At the SevenNet-l3i5 (machine-learned potential) level, scandium gallium aluminum oxide (Sc2GaAlO6) (R3) (external pressure of 7.5 GPa) shows a cell volume per atom of 10 Å³ per atom.
According to PET-OMat-S (machine-learned potential), KPd2O3 (R-3m) has a cell volume per atom of 17 Å³ per atom. In the lab, it shows a volume of 16.66 Å³/atom (293 K, diffraction).
At the PBEsol level, Co3 Ge2 Pt1 Si2 (Pm) (external pressure of 3 GPa) shows a cell volume per atom of 13 Å³ per atom.
At the r²SCAN level, zinc arsenide (Zn3As2) (Pn-3m) shows a cell volume per atom of 20 Å³ per atom. In experiments on Zn3As2 (Pn-3m), the volume is 19.61 Å³/atom (diffraction).
According to PBEsol, Sc2InGaO6 (Cm) (+2.4% biaxial strain in the (001) plane) has a cell volume per atom of 12 Å³ per atom.
At the PBE+U level, strontium ruthenium nickel oxide (Sr3Ru2NiO9) (Cmcm) shows a cell volume per atom of 13 Å³ per atom.
At the SevenNet-0 (machine-learned potential) level, rutile-type MgF2 (+1% isotropic strain within the (001) plane) shows a cell volume per atom of 11 Å³ per atom. In the lab, unstrained MgF2 (P42/mnm) shows a volume of 10.88 Å³/atom (diffraction).
At the PBE level, cubic PbTiO3 (Pm-3m) shows a cell volume per atom of 12 Å³ per atom. Experiment gives PbTiO3 (P4mm) a volume of 12.67 Å³/atom (158 K, diffraction).
At the PBE level, silver bismuth niobium oxide (Ag2BiNbO6) (R-3) shows a cell volume per atom of 13 Å³ per atom.
According to MACE-MPA-0 (machine-learned potential), the Ce-Ni compound CeNi5 (P6/mmm) (pressure: 12 GPa, input structure: P6/mmm) has a cell volume per atom of 13 Å³ per atom. Experimentally, CeNi5 (P6/mmm) at ambient pressure has a volume of 13.62 Å³/atom (diffraction).
At the PBE level, Li1 S2 Sb1 (C2/c) shows a cell volume per atom of 21 Å³ per atom.
According to PBE+D4, Al2SeS (P-6m2) has a cell volume per atom of 23 Å³ per atom.
According to PBE, NbMoN2 (P-3m1) (+1.2% biaxial strain in the (10-10) plane) has a cell volume per atom of 11 Å³ per atom.
At the PBEsol level, Br1 Cs1 I2 Sn1 (Imma) (Imma-ordered) shows a cell volume per atom of 43 Å³ per atom.
At the PBE level, C1 N1 Zr2 (P4/mmm) (+2.4% isotropic strain within the (001) plane) shows a cell volume per atom of 13 Å³ per atom.
According to SevenNet-l3i5 (machine-learned potential), the Sr-Ca-Mg-Bi compound SrCaMg4Bi4 (P2/m) has a cell volume per atom of 32 Å³ per atom.